Calculations on CsCl-type CaHg with LDA yield a bulk modulus B_0 of 50 GPa. With GGA-PBEsol, we obtain for YAlN2 (P3m1) (-3% biaxial strain in the (0001) plane) a strain perpendicular to the (0001) plane of 3.030 %. With optB88-vdW, we obtain for NaNCO (R3m) a CBM effective mass of 0.64 m₀. With LDA+SOC, we obtain for TiTaZrAl5 (P4/mmm) a density of states N(E) averaged over approximately E_F ± 0.2 eV of 0.407 states/eV per atom. Calculations on AlBN2 (Cm) (-1% biaxial strain in the (001) plane) with rev-vdW-DF2 yield a first-shell Al bond distance (max.) of 1.899 Å and a strain perpendicular to the (001) plane of 0.295 %. Calculations on Rb2PdF6 (Fm-3m) with GGA-PBEsol yield a formation energy of -2.12 eV/atom. With PET-OMat-S (machine-learned potential), we obtain for HfTa2C3 (P-3m1) an isotropic shear modulus μ (Hill approximation) of 189.4 GPa, an E_Hill of 464.1 GPa, a stiffness matrix element C11 of 520.1 GPa, a stiffness matrix element C12 of 145.2 GPa, a stiffness matrix element C13 of 176.5 GPa and a stiffness matrix element C33 of 493.3 GPa. Calculations on ZrVN2 (R-3m) with GGA-PBEsol yield a crystal density of 6.983 g cm⁻³, a nearest-neighbor distance averaged over all atoms of 2.137 Å, an a-axis lattice constant of 3.091 Å, a unit-cell parameter c of 14.68 Å and an average nearest-neighbor distance at the 6-coordinate V site of 2.108 Å. With GGA-PBEsol, we obtain for CaCo2Ge2 (I4/mmm) (remark: without LO-TO splitting) a maximum zone-center phonon frequency (no LO-TO splitting) of 308 1/cm. Calculations on LiBaF3 (Pm-3m) with GGA-PBEsol yield a wavenumber of the lowest-lying optical phonon at the Brillouin zone centre (negative if imaginary) of 130.7 1/cm. With GGA-PBEsol, we obtain for K4BrCl3 (Pm-3m) a harmonic mean of the directional hole effective masses of 1.466 m₀, an isotropic shear modulus μ (Hill approximation) of 9.40 GPa, an E_Hill of 23.94 GPa, a maximum zone-centre phonon frequency ω_max of the modelled cell of 152.7 1/cm, a ΔH_mix relative to KCl (Fm-3m) and KBr (Fm-3m) of 7.419 meV per atom and a ν_VRH of 0.273. With revPBE, we obtain for SbCuS2 (P3m1) a formation energy of -0.15 eV/atom. Experiment gives SbCuS2 (Pnma) a formation enthalpy of -127 kJ/mol, or -0.329 eV per atom (at 298 K, by electromotive force measurements).